Cu₂ScGaO₄ (P3̄m1, no. 164) by B3LYP => calculated widest gap in the density of states around EF 2.791 eV, calculated ε(lowest unoccupied) − ε(highest occupied) 2.791 eV
Cd2ZnSTe2 (P3m1), neutral Cd-on-Zn antisite, 24-atom cell by HSE06@PBE => calculated widest gap in the density of states around EF 1.012 eV, calculated ε(lowest unoccupied) − ε(highest occupied) 1.012 eV
ordered Ge₀.₂Si₀.₈ (R3̄m, no. 166), B substituting for Si (site 2 of 4), substitution level 1/24 by PBE => calculated widest gap in the density of states around EF 0.488 eV, calculated ε(lowest unoccupied) − ε(highest occupied) 0.000 eV [experimental value: Ge0.2Si0.8 (alloy, amorphous): optical gap = 1.62 eV (film, hydrogenated (a-Si1-xGex:H), glow discharge)]
GeSi2O6 (C2) by PBE0 => calculated widest gap in the density of states around EF 7.235 eV, calculated ε(lowest unoccupied) − ε(highest occupied) 7.235 eV
PbCaTi₂O₆ (Pmm2, no. 25) by HSE03 => calculated widest gap in the density of states around EF 3.639 eV, calculated ε(lowest unoccupied) − ε(highest occupied) 3.639 eV
beta-Ga₂Se₃ (Cc, no. 9) by PBE => calculated widest gap in the density of states around EF 1.018 eV, calculated ε(lowest unoccupied) − ε(highest occupied) 1.018 eV [experimental value: band gap = 1.96 eV (β, 300 K, indirect, electroabsorption)]
Sc2InAlN4 (I-4m2), Ga substituting for Sc (site 1 of 2), 1 in 8 by HSE06 => calculated widest gap in the density of states around EF 2.723 eV, calculated ε(lowest unoccupied) − ε(highest occupied) 2.723 eV
ordered MoS₀.₅Se₁.₅ (P6̄m2, no. 187) by PBE+D3(BJ) => calculated widest gap in the density of states around EF 0.470 eV, calculated ε(lowest unoccupied) − ε(highest occupied) 0.470 eV
WSeTe (P-6m2) by r2SCAN+rVV10 => calculated widest gap in the density of states around EF 0.625 eV, calculated ε(lowest unoccupied) − ε(highest occupied) 0.625 eV
ordered Mg₀.₂₅Zn₀.₇₅O (Amm2, no. 38), neutral Mg on the Zn site (site 1 of 2), 32-atom simulation cell by HSE06@PBE => calculated widest gap in the density of states around EF 3.122 eV, calculated ε(lowest unoccupied) − ε(highest occupied) 3.122 eV [experimental value: Mg0.25Zn0.75O (alloy, wurtzite, P63mc): band gap = 3.8 eV (film, 300 K, optical absorption)]
tetragonal ZrO₂, neutral missing O atom, 24-atom simulation cell by PBE0@PBE => calculated widest gap in the density of states around EF 3.717 eV, calculated ε(lowest unoccupied) − ε(highest occupied) 2.706 eV [experimental value: undoped ZrO2 (tetragonal, P42/nmc): band gap = 5.8 eV]
La₃AgSiS₇ (P6₃, no. 173) by HSEsol => calculated widest gap in the density of states around EF 2.901 eV, calculated ε(lowest unoccupied) − ε(highest occupied) 2.901 eV